In the lab, LaNbO4 (C2/c) shows an optical gap of 4.35 eV (from a fit that allows for excitons, at an unstated temperature, by diffuse reflectance, on a powder). Within PBE0@PBE, the (001) surface of LaNbO4 (I41/a) (11.5 Å film) is found to have a calculated minimum direct band gap of 6.739 eV.